Formula, Symmetry, Case, Functional, Result, experiment
CsK3H4, I4/mmm, -, PET-OMat-S+D3(BJ) (machine-learned potential), B0 14 GPa, -
HfCoZn, Cmcm, "+1.5% uniaxial strain along [100], other dimensions held", rMS-RPBEl, "electronic DOS in a window of about ±0.2 eV centered on the Fermi energy 0.539 states/eV per atom; energy relative to the unstrained structure 2.019 meV per atom; σ (uniaxial, tension positive) 3.781 GPa", -
Zr2PtS6, P-3m1, +3% [1-100] uniaxial strain, r2SCAN+D3(BJ), V/N 21.6 Å^3/atom, -
barium hexafluoropalladate(IV), Fm-3m, -, DFT (r2SCAN), V/N 22.4 Å^3/atom, -
silver aluminum diselenide, P-4m2, "+1.5% equibiaxial strain in (001), other strain components zero", hybrid DFT (HSE06), calculated bandgap 1.73 eV, unstrained AgAlSe2 (I-42d): band gap = 2.55 eV
ZrGe, P63/mmc, -, DFT-PBEsol, electronic DOS in a window of about ±0.2 eV centered on the Fermi energy 0.161 states/eV per atom; mean magnitude of the group velocity on the Fermi surface 5.239 10⁵ m/s; Drude plasma energy ħω_p averaged over directions 2.707 eV; ab-plane unscreened plasma frequency 2.449 eV; free-carrier plasma energy in the c direction 3.160 eV; mean ρ0 × λ over crystal directions 43.41 10⁻¹⁶ Ω m², -
calcium zirconium oxide, R-3c, -, DD-r2SCANH, calculated bandgap 6.40 eV, -
YPb2, Cmcm, +0.75% biaxial strain in the (100) plane, PET-MAD-S 1.6 (machine-learned potential), lowest zone-center optical phonon frequency (negative if imaginary) 29.51 cm^-1, -